Simulation summary

Formula & Symmetry & Case & Method & Remark & Result & observed \\
\hline
Cd2Fe3Ge & R-3m & - & MS0 & doubtful: it includes the strain energy of another functional's geometry & heat of formation 0.03 eV/atom & - \\
AgAu$_5$Sn$_4$Sb$_4$ & P-1 & 4 GPa & revTPSS & - & density of electronic states g(E) within roughly 0.4 eV on either side of the Fermi level 0.385 states/eV per atom & - \\
ZrTe & P-6m2 & +2.4% uniaxial strain along [11-20], other dimensions held & r2SCAN-L & - & density of electronic states g(E) within roughly 0.2 eV on either side of the Fermi level 0.167 states/eV per atom; average electron speed at the Fermi level 2.721 10⁵ m/s; ΔE vs. the undeformed cell 5.247 meV atom⁻¹; σ$_{uniaxial}$ (tensile > 0) 2.980 GPa & - \\
GeSiO$_4$ & I4$_1$md & - & rigid-ion Morse (force field) & - & volume 8.9 Å³/atom & - \\
Au$_4$SnGeSb$_2$ & Imma & 62% unlike-species pairs, Imma ordering & r²SCAN & - & density of electronic states g(E) within roughly 0.4 eV on either side of the Fermi level 0.410 states/eV per atom & - \\
Os$_4$Rh$_5$ & I4/mmm & - & GGA-PBEsol & - & bulk modulus B$_0$ 346 GPa & - \\
Rb$_2$NiH$_4$ & I4/mmm & - & PET-OMat-S (machine-learned potential) & - & polycrystalline shear modulus in the Voigt-Reuss-Hill approximation 6.63 GPa; E$_{VRH}$ 17.14 GPa; elastic constant C$_{11}$ 21.14 GPa; elastic constant C$_{12}$ 10.58 GPa; elastic constant C$_{13}$ 7.82 GPa; elastic constant C$_{33}$ 29.49 GPa & - \\
ε-iron carbide & - & -0.75% biaxial strain parallel to (0001) & SCAN & - & net magnetic moment μ 1.66 Bohr magnetons per atom & unstrained Fe3C (cementite, Pnma): saturation moment per atom 1.2 μB (291 K, average per Fe atom at 18 C) \\
RuCrSb2 & Pmc21 & spins 90° spiral & GGA-PBEsol & - & net magnetic moment μ 0.00 Bohr magnetons per atom & - \\
Ag$_2$PbSiSe$_2$Te$_2$ & C2 & - & rSCAN & doubtful: it includes the strain energy of another functional's geometry & heat of formation -0.28 eV/atom & - \\
C6H8Br4Hg2N2 & P-1 & - & optB88-vdW & doubtful & orientationally averaged effective hole mass (harmonic average) 1.257 m0 & - \\
indium & I4/mmm & +3% strain applied along the [001] axis & PBEsol+D3 & - & volume 24.8 Å³/atom & unstrained In (I4/mmm): volume 26.14 Å³/atom (diffraction) \\